When Ga₂U (space group #191) is calculated with r²SCAN (remark: doubtful: the cell's symmetry or starting geometry may have kept it from a lower structure), the net magnetic moment μ is 0.94 μ_B/atom. In experiments on it, the saturation moment per atom is 0.9033 μB (4.2 K, spontaneous magnetization).

We ran LDA on KSe₃ (space group #5) and found that its average volume per atom is 28.3 Å3/atom.

We ran PBEsol on Rb₂Ge₂PAs (space group #156) and found that its a-axis length is 3.844 Å, its c-axis length is 12.81 Å, its ρ is 4.276 g/cc and its ⟨dNN⟩ is 2.784 Å.

We ran BEEF-vdW on Zn₃Mg₃S₄Te₂ (space group #156) (remark: doubtful: the gap is so narrow that the bands may be inverted) and found that its hole effective mass (harmonic mean over directions) is 0.418 m0.

We ran WC on Ni2CoGe (space group F-43m) and found that its DOS near EF (about ±0.2 eV) is 1.127 states/eV per atom and its average vF is 1.978 10⁵ m/s.

When Hf2Nb3RuN6 (space group Amm2) is calculated with HSE06, the average volume per atom is 10.9 Å3/atom.

We ran PBEsol on ZnNi₆Ge (space group #187) and found that its DOS near EF (about ±0.2 eV) is 1.076 states/eV per atom, its spin polarization near the Fermi level is -37.15 % and its max. atomic spin moment ms is 0.183 μ_B.

We ran PBEsol+DMFT on Mo2VReTe8 (space group Imm2) and found that its largest screened d-shell local moment in the paramagnetic phase is 0.084 μ_B and its maximum short-time (τ = 0) d-shell moment is 1.915 μ_B.